First-principles data

r2SCAN meta-GGA predicts that YFe<sub>2</sub>Al<sub>2</sub> (space group I4/mmm, tetragonal) has a bulk elastic modulus of 89 GPa.
GGA-PBEsol predicts that K<sub>2</sub>CaMn<sub>2</sub>Te<sub>4</sub> (space group Cm, monoclinic) has a volume per atom of 31 Å^3/atom.
HSE06 hybrid DFT gives ordered Mo<sub>0.5</sub>W<sub>0.5</sub>N<sub>2</sub> (space group P-6m2, hexagonal) (ε<sub>biax</sub> = +1% in the (11-20) plane) a calculated E<sub>g</sub> of 1.3 eV.
HSE06 hybrid DFT predicts that K<sub>2</sub>AgRhCl<sub>6</sub> (space group Fm-3m, cubic) has a volume per atom of 25 Å^3/atom.
r2SCAN meta-GGA gives Na<sub>2</sub>TiWN<sub>4</sub> (space group I-4, tetragonal) (remark: doubtful) an effective mass of electrons of 0.85 m0.
r2SCAN meta-GGA gives zircon-type scandium vanadate (space group I4<sub>1</sub>/amd, tetragonal) (ε<sub>biax</sub> = +3% in the (110) plane) a calculated E<sub>g</sub> of 2.9 eV. Measurements on unstrained ScVO4 (I41/amd) find an optical gap of 3.49 eV (77 K, lowest band of the luminescence excitation spectrum).
rVV10 gives CBr2OS (space group P21/c) (on the lattice of CCl2OS) a mean NN distance of 1.674 angstrom and an avg. 1NN shell distance (Br site) of 2.128 angstrom.
GGA-PBEsol predicts that Pu (space group Fddd) has a N(E) within ~0.2 eV of E<sub>F</sub> of 1.984 states/eV per atom and an average Fermi velocity of 2.512 10⁵ m/s.
HSE06 hybrid DFT gives Al2TeO6 (space group P-31m) (-3% biaxial strain in the (11-20) plane) a calculated E<sub>g</sub>^dir of 4.204 eV, a m<sub>h</sub>* (harmonic average over directions) of 0.984 m0, a strain energy per atom of 29.64 meV atom⁻¹ and a ⟨σ<sub>∥</sub>⟩ (tension positive) of -17.68 GPa.
r2SCAN meta-GGA predicts that CaCo<sub>2</sub>As<sub>2</sub> (space group I4/mmm, tetragonal) (at the lattice parameters of YCo<sub>2</sub>As<sub>2</sub>) has a net magnetization of 0.3 μ_B/atom.
HISS gives LaGa<sub>2</sub> (space group P6/mmm, hexagonal) (uniaxial [1-100] strain of +1%) a volume per atom of 24 Å^3/atom. When unstrained LaGa2 (P6/mmm) is measured, the volume is 23.72 Å³/atom (293 K, diffraction).
r2SCAN meta-GGA gives Sr2GaO3Br (space group P4/nmm) (at 9 GPa) a m<sub>h</sub>* (harmonic average over directions) of 1.460 m0.
rev-vdW-DF2 predicts that Sb<sub>2</sub>Sc<sub>2</sub>Se<sub>3</sub>Te<sub>3</sub> (space group R3m, rhombohedral) has a mass density of 5.688 g/cm³, a mean NN distance of 2.846 angstrom, an a-axis lattice constant of 4.055 angstrom, a c lattice constant of 58.63 angstrom and a mean Sc-site bond distance (CN = 6) of 2.799 angstrom.
OFR2 predicts that CaFeAgSi2 (space group I-4m2) (remark: not the ground state) has a N(E) within ~0.2 eV of E<sub>F</sub> of 0.664 states/eV per atom, a spin polarisation in the vicinity of the Fermi level of -30.80 % and a maximum atom-resolved spin moment of 2.135 μ_B.
MACE-MPA-0 (machine-learned potential) predicts that Ti4InO3 (space group P63/mmc) (remark: without LO-TO splitting) has a highest phonon wavenumber at q = 0 (without LO–TO splitting) of 413 cm^-1.
HSE06+D3 gives WMo<sub>2</sub>S<sub>2</sub>Se<sub>4</sub> (space group Cm, monoclinic) a calculated E<sub>g</sub>^dir of 1.989 eV.
HSE06 hybrid DFT predicts that B<sub>4</sub>NP<sub>2</sub>As (space group P3m1, trigonal) (P = 7.5 GPa) has a calculated E<sub>g</sub>^dir of 0.678 eV.
GGA-PBEsol gives NpNi2Ge2 (space group P4/mmm) a net magnetization of 0.0 μ_B/atom.
r2SCAN meta-GGA gives Cu<sub>2</sub>CdHfSe<sub>4</sub> (space group P1, triclinic) a volume per atom of 25 Å^3/atom.
r2SCAN+D3(BJ) predicts that C<sub>14</sub>H<sub>8</sub>Se<sub>2</sub> (space group P2<sub>1</sub>/c, monoclinic) (ε<sub>biax</sub> = -1% in the (100) plane) has a m<sub>h</sub>* (harmonic average over directions) of 3.612 m0.
SevenNet-0 (machine-learned potential) gives Nb<sub>5</sub>Sn<sub>3</sub>C (space group P6<sub>3</sub>/mcm, hexagonal) a bulk elastic modulus of 125 GPa.
DFT-LDA predicts that zinc telluride (space group R3m, rhombohedral) has a volume per atom of 27 Å^3/atom. In the lab, ZnTe (F-43m) shows a volume of 28.08 Å³/atom (diffraction).
PET-OMat-S+D3(BJ) (machine-learned potential) gives Bi<sub>3</sub>InS<sub>2</sub>Te<sub>4</sub> (space group R3m, rhombohedral) a bulk elastic modulus of 42 GPa.
HSE06+D3(BJ) predicts that Li<sub>2</sub>Al<sub>2</sub>Se<sub>3</sub>Te (space group Pm, monoclinic) has a calculated E<sub>g</sub>^dir of 1.537 eV.
GGA-PBEsol gives CsAuMnTe<sub>2</sub> (space group Cmme, orthorhombic) (120° magnetic spiral) a maximum atom-resolved spin moment of 4.033 μ_B and an energy relative to the ferromagnetically initialized state of -210.9 meV per Mn atom.
MACE-MPA-0+D3(BJ) (machine-learned potential) gives W3S2Se2Te2 (space group P3m1) (-3% biaxial strain in the (0001) plane, other dimensions held) a strain energy per atom of 24.36 meV atom⁻¹ and a ⟨σ<sub>∥</sub>⟩ (tension positive) of -6.619 GPa.
v2-sregTM gives Mn3B4 (space group Immm) (at 4 GPa) a N(E) within ~0.2 eV of E<sub>F</sub> of 0.435 states/eV per atom, a spin polarisation in the vicinity of the Fermi level of 7.65 % and a maximum atom-resolved spin moment of 2.124 μ_B. Experiment gives Mn3B4 (Immm) at ambient pressure an ordered moment of 2.92 μB (powder, for Mn, Mn at 2(c) site, neutron diffraction).
r2SCAN meta-GGA predicts that NaPbRhH<sub>6</sub> (space group F-43m, cubic) has a m<sub>h</sub>* (harmonic average over directions) of 1.086 m0.
PBEsol+DMFT gives Rb2CaMn2Te4 (space group C2/m) (on the lattice of Cs2CaMn2Te4) a maximum dynamically screened moment of a d shell in the paramagnetic state of 4.800 μ_B and a largest unscreened (instantaneous) d-shell local moment of 4.822 μ_B.
SCAN0 predicts that helium (space group Im-3m, cubic) (P = 2 GPa) has a calculated E<sub>g</sub>^dir of 23.56 eV.
GGA-PBEsol gives HfTi4N5 (space group I4/mmm) a N(E) within ~0.2 eV of E<sub>F</sub> of 0.407 states/eV per atom, a G<sub>VRH</sub> of 188.1 GPa, a polycrystalline Young's modulus (Hill) of 463.6 GPa, a single-crystal elastic constant C11 of 530.8 GPa, a single-crystal elastic constant C12 of 221.5 GPa and a single-crystal elastic constant C13 of 126.6 GPa. Measurements on Ti0.8Hf0.2N (alloy, Fm-3m) find a Young's modulus of 447 GPa (film, Berkovich nanoindentation).
AM05 predicts that Ti8CoZn3 (space group P4/mmm) (+4.5% shear strain between [110] and [001]) has a net magnetization of 0.0 μ_B/atom.